1. orthorhombic Pr2SeS2 (Pnma, #62): the study of doping limits (r²SCAN+rVV10, against HSE06's band edges) VBM-referenced Fermi energy at the hole-doping limit -0.05 eV, n-type Fermi-level pinning position below the conduction band edge -1.69 eV
2. hexagonal Ni2LaH6 (P6/mmm, #191): r2SCAN meta-GGA bulk modulus K 101 GPa
3. NaAlSnP2 (R3m): HSE06 hybrid DFT calculated band-gap energy 1.4 eV
4. trigonal dilead trioxide (P-31m, #162): HSE06 hybrid DFT calculated band-gap energy 2.8 eV
5. orthorhombic SnRa3Si3Se (Pnma, #62), V_Se^{×}: r²SCAN+rVV10 vacancy-induced Δμ_tot 0.00 μ_B
6. MgIn2SnN4 (Pmn21), (010) surface: the study of adsorption in HSE06+D4 (starting from r²SCAN+rVV10's structures) energy of adsorption of oxygen from D4-corrected HSE06 2.01 eV, energy of adsorption of sulfur from D4-corrected HSE06 -0.70 eV, E_ads(O) − E_ads(S) (HSE06+D4) 2.71 eV
7. cubic Ir2Yb (Fd-3m, #227): r2SCAN meta-GGA magnetization M 0.0 Bohr magnetons per atom
8. tetragonal ZnN2H4 (I-42d, #122): HSE06 hybrid DFT volume per atom 10 Å³ per atom [experiment: ZnN2H4 (I41/acd): volume = 8.73 Å³/atom (diffraction)]
9. rhombohedral InBiTe2 (R-3m, #166): r²SCAN+rVV10 crystallographic density D_x 7.33 g/cm^3, energy above the lowest-energy combination of other phases 44 meV atom⁻¹, E_coh 2.84 eV/atom, DOS at E_F 0.03 per eV per atom
10. orthorhombic copper aluminium ditelluride (Pna21, #33): HSE06 hybrid DFT calculated band-gap energy 2.2 eV [experiment: CuAlTe2 (chalcopyrite, I-42d): band gap = 2.06 eV (300 K)]
11. rhombohedral Hf4P2N3 (R-3m, #166): r2SCAN meta-GGA shear modulus G 74 GPa, Young's modulus E 198 GPa
12. orthorhombic Ir2PtPdNi4O16 (Cmm2, #35), (0 1 0)-oriented surface, slab: large: RPBE DFT-RPBE OH adsorption energy 1.47 eV, DFT-RPBE OOH adsorption energy 4.37 eV, E_ads(OH) − E_ads(OOH) (RPBE) -2.9 eV
13. monoclinic VCuO3 (C2/m, #12): r²SCAN+U magnetization M 0.0 Bohr magnetons per atom
14. orthorhombic Pd2W (Immm, #71): r2SCAN meta-GGA E_f 0.0 eV/atom
15. orthorhombic FeLiSb2O7 (Pnna, #52): r²SCAN+U largest atomic magnetic moment 4.05 μ_B, magnetization 0.00 T, FM stabilisation energy against the most favourable competing order -11 meV per magnetic atom
16. triclinic Ti7CaBa31SiN32 (P1, #1), (1 1 0)-oriented surface: r2SCAN meta-GGA γ_surf 0.6 J/m²